r2SCAN+D3(BJ) run on PdGeSe4 in P2/m, no. 10 finished: V/N = 22 Å3/atom
DFT-HSE06 run on La2Pd2PNO2 in P4mm, no. 99 (remark: doubtful: this method may have relaxed the cell to another structure than the given one) finished: DOS near E_F (about ±0.2 eV) = 0.201 states/eV per atom
DFT-PBEsol run on LuZr2NbO8 in I-4 finished: incompressibility = 173 GPa
rev-vdW-DF2 run on V3Mo2Rh in P4/mmm, no. 123, constrained to the Ta3Mo2Rh lattice finished: DOS near E_F (about ±0.2 eV) = 0.979 states/eV per atom
DSH run on Hf2N2Te in Immm finished: theoretical bandgap = 1.4 eV
DFT-PBEsol run on Cu4Si in I4/m, no. 87, uniaxial [001] strain of +1.5% finished: lowest optical phonon frequency at Γ (imaginary shown as negative) = 132.6 cm-1
WC run on VRuFe4 in F-43m, no. 216, constrained to the TaRuFe4 lattice (remark: doubtful) finished: DOS near E_F (about ±0.2 eV) = 1.446 states/eV per atom, spin polarization near E_F = -25.01 %, largest local magnetic moment (spin contribution) = 2.190 μB
DFT-r2SCAN run on Y2CuAgSn in Amm2, no. 38, P = 6 GPa finished: a-axis lattice constant = 3.486 angstrom, cell length b = 4.346 angstrom, cell parameter along the c axis = 13.85 angstrom, density = 7.409 g/cc, mean nearest-neighbour distance = 2.758 angstrom, shortest Ag–neighbor distance in the first coordination shell = 2.578 angstrom
r2SCAN0 run on Mg2Zn3S4Se in R3m, no. 160 finished: theoretical bandgap = 4.0 eV
DFT-PBEsol run on AgCuGa2Se4 in I-42m, no. 121, constrained to the AgCuAl2Se4 lattice (remark: without LO-TO splitting) finished: highest Γ-point phonon frequency = 259 cm-1
optPBE-vdW run on BaRuF6 in R-3m, no. 166 finished: G_VRH = 17.00 GPa, E_VRH = 46.26 GPa, C11 = 87.51 GPa, C12 = 45.01 GPa, C13 = 32.07 GPa, C33 = 104.4 GPa
DFT-HSE06 run on InGa3Al4P8 in R3m, no. 160 finished: theoretical lowest direct band-gap energy E_dir = 2.255 eV
DFT-PBEsol run on Al2BN2P in Imm2, no. 44 (remark: doubtful) finished: average electronic part of the relative permittivity = 6.917, isotropic average of the lattice thermal conductivity tensor at room temperature = 105.7 W/m·K, average lattice thermal conductivity of the isotopically pure crystal at room temperature = 106.8 W/m·K, directionally averaged long-wavelength refractive index = 2.630
DFT-r2SCAN run on IrRu in R-3m, no. 166 finished: product of resistivity and electron mean free path in the ab plane = 3.872 10⁻¹⁶ Ω m², ρ_0λ along c = 4.289 10⁻¹⁶ Ω m²
r2SCAN+D3(BJ)-ATM run on orthorhombic lanthanum tantalate, biaxially strained by -3.6% in the (010) plane finished: average electronic part of the relative permittivity = 4.661, directionally averaged long-wavelength refractive index = 2.159 [observed: unstrained LaTaO4 (monoclinic P21/c): electronic permittivity = 4.63 (ceramic, 300 K, infrared reflectivity fit)]
vdW-DF-C09 run on Sr4La2AlInO2 in I4/mmm, no. 139, constrained to the Ca4La2AlInO2 lattice finished: DOS near E_F (about ±0.2 eV) = 0.430 states/eV per atom
r2SCAN+D3(BJ) run on Sb4Se4BrCl3 in P3m1, no. 156 finished: lowest optical phonon frequency at Γ (imaginary shown as negative) = 36.48 cm-1
DFT-r2SCAN run on Fr2KYI6 in Fm-3m, no. 225 finished: density = 4.330 g/cc, mean nearest-neighbour distance = 3.341 angstrom, a-axis lattice constant = 12.70 angstrom, mean distance d_avg of the 2 nearest atoms from the I site = 3.175 angstrom
PET-MAD-S 1.6+D3(BJ) (machine-learned potential) run on Mg2PH in R-3m, no. 166 finished: G_VRH = 24.49 GPa, E_VRH = 63.00 GPa, C11 = 96.26 GPa, C12 = 19.43 GPa, C13 = 25.69 GPa, C33 = 109.2 GPa
DFT-r2SCAN run on Si2Te3 (silicon telluride) in R-3m, no. 166, constrained to the Ge2Te3 lattice finished: theoretical bandgap = 0.0 eV [observed: unstrained Si2Te3 (P-31c): band gap = 2.2 eV]
r2SCANh run on RbClF2 in R-3m, no. 166 finished: theoretical lowest direct band-gap energy E_dir = 5.066 eV
DFT-PBEsol run on Rb2TeO2F4 in I4/m, no. 87 finished: ε_s = 6
MACE-MPA-0 (machine-learned potential) run on Be2Zn4S5Se in P3m1 finished: incompressibility = 73 GPa
r2SCAN+D3(BJ)-ATM run on YPt3B in P4mm, no. 99 finished: V/N = 16 Å3/atom